Task: estimate the PET-MAD-S 1.6+D3(BJ) (machine-learned potential) result for rhombohedral COSe [#160].
Answer: volume per atom 24.1 Å³ per atom

Task: estimate the PET-OMat-S (machine-learned potential) result for monoclinic Co4Al2Si3Ge [#8].
Answer: volume per atom 12.8 Å³ per atom

Q: What does PBEsol give for Ba6SiGeO2 [P4/mmm]?
A: The volume per atom is 29.7 Å³ per atom.

Q: What does r2SCAN give for monoclinic CaNaAuGeS4 [#5] (under biaxial strain of -4.5% in the (010) plane)?
A: The volume per atom is 22.4 Å³ per atom.

Q: What does PBEsol give for CdHgZn2Te2Se2 [P1]?
A: The volume per atom is 27.9 Å³ per atom.

Task: estimate the r2SCAN result for TaCu2 [Fd-3m] (-0.8% biaxial strain in the (110) plane).
Answer: volume per atom 13.4 Å³ per atom

Task: estimate the r2SCAN result for rhombohedral Sn2Ge5Te7 [#166].
Answer: volume per atom 28.2 Å³ per atom

Q: What does r2SCAN give for L12 Fe3Ge (under biaxial strain of +3% in the (001) plane)?
A: The volume per atom is 12.5 Å³ per atom.
In the lab, unstrained Fe3Ge (P63/mmc) shows a volume of 12.21 Å³/atom (diffraction).

Task: estimate the rev-vdW-DF2 result for Ge3S2Te4 [P3m1] (-0.5% biaxial strain in the (0001) plane).
Answer: volume per atom 24.8 Å³ per atom

Q: What does r2SCAN+rVV10 give for trigonal ZrTeSe [#164]?
A: The volume per atom is 28.4 Å³ per atom.

Task: estimate the PBEsol result for rhombohedral Zr3TaC2N2 [#166] (under biaxial strain of -1% in the (0001) plane).
Answer: volume per atom 11.7 Å³ per atom

Q: What does PBEsol give for trigonal SrAg2SeTe [#156] (under biaxial strain of -3% in the (10-10) plane)?
A: The volume per atom is 25.1 Å³ per atom.

Task: estimate the PBEsol result for tetragonal niobium silicide Nb5Si3 [#140] (-1.5% uniaxial deformation along [100]).
Answer: volume per atom 15.7 Å³ per atom
Experimentally, unstrained Nb5Si3 (I4/mcm) has a volume of 16.03 Å³/atom (diffraction).

Q: What does r2SCAN+D3(BJ) give for C14H8N2Se3 [Pca21] (at 8 GPa) (remark: doubtful: the cell isn't fully relaxed)?
A: The volume per atom is 9.3 Å³ per atom.
Experimentally, C14H8N2Se3 (Pca21) at ambient pressure has a volume of 12.67 Å³/atom (296 K, diffraction).

Task: estimate the r2SCAN result for orthorhombic intermetallic MgRh4Al3 [#65] (under biaxial strain of +0.5% in the (001) plane).
Answer: volume per atom 13.6 Å³ per atom

Task: estimate the PET-MAD-S 1.6 (machine-learned potential) result for triclinic MgLi2SiS2Se2 [#1].
Answer: volume per atom 21.6 Å³ per atom